Calculated properties

Compound; Symmetry; Case; Theory; Volume per atom [Å^3/atom]; measured
Fe2P-type hafnium(IV) oxide; -; -; PBE; 10.0; HfO2 (P21/c): volume 11.53 Å³/atom (diffraction)
CePtGe; No. 38; -; r²SCAN; 22.2; -
Ba2Zr2Fe2As4O; I4/mmm; -; r²SCAN; 22.6; -
CrUO6; No. 66; spin-unpolarized; r2SCAN+U; 19.6; -
W8B6C5; No. 166; -; r²SCAN; 10.0; -
Lu2HgS2F4; No. 164; -; r2SCAN+rVV10; 14.7; -
HfZn2Ga2; Cmmm; -; PBE; 16.5; -
RbNbTeO6; No. 149; -; r2SCAN+rVV10; 16.6; -